Simulation summary

## MgCu<sub>3</sub>S<sub>2</sub>Se<sub>2</sub> (space group R3m)
MACE-MPA-0 (machine-learned potential) results
shear modulus (Hill average): 16.64 GPa
Young's modulus (Hill average): 45.78 GPa
elastic constant C11: 84.99 GPa
elastic constant C12: 54.47 GPa
elastic constant C13: 41.64 GPa
elastic constant C33: 107.1 GPa

## C<sub>2</sub>H<sub>4</sub>P<sub>4</sub> (space group Cc)
DFT-LDA results
remark: doubtful: it includes the strain energy of another functional's geometry
formation energy: 0.14 eV/atom

## antimony telluride (Sb<sub>2</sub>Te<sub>3</sub>) (space group Fmm2)
HSE06+D3(BJ) results
calculated band gap: 0.35 eV
measured: Sb2Te3 (phase not stated): band gap 0.3 eV (approximate value, p-type)

## FeCo4Cu3 (space group Pmmm), +1% biaxial strain in the (100) plane
r²SCAN-L results
density of states within about 0.2 eV of the Fermi level: 0.732 states/eV per atom
spin polarisation near the Fermi level: -57.77 %
largest spin moment on one atom: 2.728 μB

## BNH<sub>5</sub>I (space group Cmc2<sub>1</sub>)
r²SCAN+rVV10 results
volume: 12.3 Å³/atom

## SiCl4 (space group I-43m), at 1.5 GPa
r²SCAN+D4 results
electron effective mass: 0.85 m_e

## ordered HgS0.25Se0.25Te0.5 (space group I-4), (100) plane strained biaxially by +2.4%, remaining dimensions unchanged
r2SCAN meta-GGA results
mean distance to the nearest neighbour: 2.709 Å
shortest distance from Hg to its first shell of neighbours: 2.634 Å
longest distance from Hg to its first shell of neighbours: 2.888 Å

## Pt2CuAl (space group P2/m)
r2SCAN meta-GGA results
mean distance from the Pt site to its 12 nearest neighbours: 2.724 Å

## Zr2C3 (space group Cmcm), on the lattice of Zr2B3
DFT (PBEsol) results
density of states within about 0.2 eV of the Fermi level: 0.305 states/eV per atom

## scandium disilicide (ScSi<sub>2</sub>) (space group Cmcm)
PET-MAD-S 1.6 (machine-learned potential) results
volume: 17.0 Å³/atom
measured: ScSi2 (P6/mmm): volume 14.97 Å³/atom (diffraction)

## PdNi<sub>2</sub>Si<sub>6</sub> (space group I4/mmm)
MACE-MPA-0 (machine-learned potential) results
shear modulus (Hill average): 29.91 GPa
Young's modulus (Hill average): 84.07 GPa
elastic constant C11: 189.3 GPa
elastic constant C12: 116.4 GPa
elastic constant C13: 129.3 GPa
elastic constant C33: 211.3 GPa

## CoNi2Zn (space group P4/mmm)
PBEsol+SOC results
density of states within about 0.2 eV of the Fermi level: 0.893 states/eV per atom
largest spin moment on one atom: 1.681 μB
largest orbital moment on one atom, in size: 0.081 μB

## MnTiSb<sub>2</sub> (space group P-3m1), on the lattice of MnHfSb2
AM05 results
magnetic moment: 1.03 μB/atom

## TiFeNiZn (space group F-43m), on the lattice of TiFeNiAl
PBEsol+SOC results
density of states within about 0.2 eV of the Fermi level: 0.317 states/eV per atom
largest spin moment on one atom: 0.000 μB

## Mn<sub>3</sub>Pt (space group Pm-3m), spins up-up-down
r²SCAN+SOC results
density of states within about 0.2 eV of the Fermi level: 0.595 states/eV per atom
largest spin moment on one atom: 3.544 μB
largest orbital moment on one atom, in size: 0.024 μB
measured: Mn3Pt (Pm-3m): ordered moment 3 μB (for Mn, give or take 0.3, at 77 K, by neutron diffraction, on a powder)

## C<sub>6</sub>H<sub>10</sub>N<sub>2</sub>O<sub>4</sub> (space group Ibam)
rVV10 results
lowest optical phonon at the zone centre (negative if imaginary): 69.11 cm⁻¹

## Ta2Co3NiSi4 (space group C222)
HSE06 hybrid DFT results
remark: doubtful: the cell isn't fully relaxed
magnetic moment: 0.35 μB/atom

## HfRh5 (space group Cmmm)
DFT (PBEsol) results
density of states within about 0.2 eV of the Fermi level: 1.149 states/eV per atom

## Ir<sub>3</sub>RuO<sub>8</sub> (space group Immm), +2% uniaxial strain along [100]
r2SCAN meta-GGA results
density of states within about 0.4 eV of the Fermi level: 0.460 states/eV per atom
uniaxial stress, positive in tension: 10.41 GPa

## HfSe2 (space group R-3m)
PET-OMat-S+D3(BJ) (machine-learned potential) results
volume: 24.9 Å³/atom

## Cu<sub>2</sub>Cd<sub>2</sub>SSe<sub>3</sub> (space group Cmmm)
r2SCAN meta-GGA results
formation energy: -0.25 eV/atom

## ScHf<sub>2</sub>VC<sub>4</sub> (space group P2/m)
BEEF-vdW results
volume: 11.6 Å³/atom

## Rb2Ag2HfTe4 (space group C2/m)
ωB97X results
calculated band gap: 4.87 eV

## C<sub>4</sub>H<sub>7</sub>I<sub>2</sub>NS<sub>2</sub> (space group Cc), +2.4% uniaxial strain along [010], other dimensions held
r2SCAN meta-GGA results
lowest optical phonon at the zone centre (negative if imaginary): 23.05 cm⁻¹
mean electronic relative permittivity: 3.505
long-wavelength refractive index (mean over directions): 1.872

## TaCr<sub>2</sub>B<sub>4</sub> (space group Immm)
MACE-MPA-0 (machine-learned potential) results
volume: 8.8 Å³/atom

## Pb<sub>3</sub>ZrTi<sub>2</sub>O<sub>9</sub> (space group P4/mmm)
rSCAN results
remark: doubtful: it includes the strain energy of another functional's geometry
formation energy: -2.62 eV/atom

## orthorhombic lead(II) oxide, +1.6% uniaxial strain along [001]
rev-vdW-DF2 results
remark: doubtful
hole mass (harmonic mean over directions): 2.026 m_e

## Ni<sub>9</sub>ZnSi<sub>2</sub> (space group P4/mmm)
PET-OMat-S (machine-learned potential) results
bulk modulus: 203 GPa

## MnCoP (space group P-62m)
HSE06 hybrid DFT results
remark: doubtful
formation energy: -0.47 eV/atom

## RuPt<sub>3</sub>Al<sub>4</sub> (space group P4/mmm)
MACE-MPA-0 (machine-learned potential) results
lowest optical phonon at the zone centre (negative if imaginary): 29.77 cm⁻¹

## MnCo<sub>2</sub>Al<sub>3</sub> (space group P4/mmm)
r2SCAN meta-GGA results
remark: doubtful: the cell isn't fully relaxed
magnetic moment: 0.55 μB/atom

## La2SnBr2 (space group R-3m)
HSE06+D3 results
calculated band gap: 0.54 eV